Simulation summary

rock-salt lead telluride (Fm-3m) was studied in vdW-DF3-opt2, where its volume equals 34.4 Å³/atom. When it is measured, the volume is 33.73 Å³/atom (diffraction).

Within rVV10, tetragonal GdAg2 (I4/mmm) is found to have a volume of 22.6 Å³/atom. In the lab, GdAg2 (I4/mmm) shows a volume of 21.84 Å³/atom (diffraction).

Within RPBE, triclinic BaPd(IO3)4 (P1) (remark: it relaxed far from the starting structure) is found to have a volume of 20.8 Å³/atom. In the lab, it shows a volume of 16.60 Å³/atom (293 K, diffraction).

monoclinic iodine monochloride (P2_1/c) was studied in PBE+D3, where its volume equals 34.2 Å³/atom. Experiment gives it a volume of 35.72 Å³/atom (diffraction).